Longitudinal speed of sound: theory against experiment

### Er (P63/mmc)
| source | value | notes |
|---|---|---|
| experiment | 3.08 km/s | 298 K |
| r2SCAN | 3.12 km/s | calculated |

### rutile ZnF2 (P42/mnm)
| source | value | notes |
|---|---|---|
| experiment | 5.737 km/s | rutile, 298 K, Hill average of single-crystal constants, ultrasonic pulse |
| experiment | 5.643 km/s | rutile, 296 K, isotropic Hill average from single-crystal elastic constants, ultrasonic pulse |
| SevenNet-l3i5 (machine-learned potential) | 5.486 km/s | calculated |
| PBE | 5.395 km/s | calculated |
| r2SCAN | 5.8 km/s | calculated |
| PBEsol | 5.664 km/s | calculated |

### cubic SrCl2
| source | value | notes |
|---|---|---|
| experiment | 4.307 km/s | fluorite, 300 K, Hill average from single-crystal constants, resonance |
| experiment | 4.122 km/s | fluorite |
| experiment | 4.152 km/s | fluorite, 300 K, isotropic Hill average from single-crystal constants, pulse ultrasonic elastic constants |
| MACE-MPA-0 (machine-learned potential) | 4.264 km/s | calculated |
| r2SCAN+rVV10 | 4.4 km/s | calculated |
| PW91 | 4.271 km/s | calculated |
| PBE | 4.131 km/s | calculated |
| r2SCAN | 4.347 km/s | calculated |
| LDA | 4.458 km/s | calculated |
| PBE+D3(BJ) | 4.236 km/s | calculated |
| PBEsol | 4.272 km/s | calculated |

### rock-salt KI
| source | value | notes |
|---|---|---|
| experiment | 2.498 km/s | rock salt, single crystal, 300 K, Hill average of single-crystal constants, ultrasonic pulse |
| experiment | 2.623 km/s | - |
| PET-OMAD-S (machine-learned potential) | 2.464 km/s | calculated |
| r2SCAN | 2.623 km/s | calculated |
| revTPSS | 2.43 km/s | calculated |
| revPBE+D3 | 2.53 km/s | calculated |
| LDA | 2.732 km/s | calculated |
| optB88-vdW | 2.68 km/s | calculated |
| PBEsol | 2.524 km/s | calculated |
| r2SCAN+rVV10 | 2.71 km/s | calculated |

### scheelite-type SrMoO4 (I41/a)
| source | value | notes |
|---|---|---|
| experiment | 5.106 km/s | 298 K, Hill average from single-crystal elastic constants, ultrasonic pulse |
| experiment | 5.079 km/s | Hill average from single-crystal elastic constants, ultrasonic pulse |
| optB86b-vdW | 5.03 km/s | calculated |
| r2SCAN+rVV10 | 5.17 km/s | calculated |
| RPBE | 4.5 km/s | calculated |
| PBE | 4.8 km/s | calculated |
| r2SCAN | 5.08 km/s | calculated |
| LDA | 5.11 km/s | calculated |
| PBEsol | 4.957 km/s | calculated |
| rVV10 | 5.12 km/s | calculated |

### 211 MAX phase V2AlC
| source | value | notes |
|---|---|---|
| experiment | 7.989 km/s | polycrystal, ultrasonic speeds of sound |
| vdW-DF3-opt2 | 8.52 km/s | calculated |
| PBEsol | 8.63 km/s | calculated |
| PBE+D3 | 8.67 km/s | calculated |
| PBE | 8.47 km/s | calculated |
| LDA | 8.72 km/s | calculated |
| SCAN | 8.64 km/s | calculated |
| r2SCAN+rVV10 | 8.7 km/s | calculated |
| r2SCAN | 8.66 km/s | calculated |

### 211 MAX phase Ti2AlC
| source | value | notes |
|---|---|---|
| experiment | 8500 m/s, or 8.5 km/s | 211 MAX phase |
| experiment | 8.53 km/s | by ultrasonic pulse echo, on a polycrystal |
| experiment | 8.59 km/s | polycrystal, resonant ultrasound spectroscopy |
| LDA | 8.69 km/s | calculated |
| HSE06 | 8.94 km/s | calculated |
| OFR2 | 8.71 km/s | calculated |
| optB88-vdW | 8.47 km/s | calculated |
| rev-vdW-DF2 | 8.55 km/s | calculated |
| PBEsol | 8.63 km/s | calculated |
| PBE | 8.5 km/s | calculated |
| r2SCAN | 8.78 km/s | calculated |

### Ca(OH)2 (P-3m1)
| source | value | notes |
|---|---|---|
| experiment | 5.2 km/s | single crystal, Brillouin scattering |
| r2SCAN+rVV10 | 5.73 km/s | calculated |

### wadsleyite (Mg2SiO4) (Imma)
| source | value | notes |
|---|---|---|
| experiment | 9.65 km/s | Brillouin scattering |
| r2SCAN | 9.68 km/s | calculated |

### α-quartz GeO2 (P3221)
| source | value | notes |
|---|---|---|
| experiment | 4.1 km/s | α-quartz, polycrystal |
| PET-OMAD-S (machine-learned potential) | 3.997 km/s | calculated |
| rigid-ion Morse (force field) | 3.321 km/s | calculated |
| r2SCAN | 4.264 km/s | calculated |
| PBE | 4.233 km/s | calculated |
| PBEsol | 4.091 km/s | calculated |
| MACE-MPA-0 (machine-learned potential) | 4.336 km/s | calculated |
| SevenNet-l3i5 (machine-learned potential) | 4.274 km/s | calculated |
| PET-OMat-S (machine-learned potential) | 4.299 km/s | calculated |

### Ca5Al2Sb6 (Pbam)
| source | value | notes |
|---|---|---|
| experiment | 4.1 km/s | polycrystal, 300 K, ultrasonic |
| r2SCAN+rVV10 | 4.33 km/s | calculated |

### Cu3AsSe4 (I-42m)
| source | value | notes |
|---|---|---|
| experiment | 3.5 km/s | 298 K, ultrasound |
| r2SCAN | 4.29 km/s | calculated |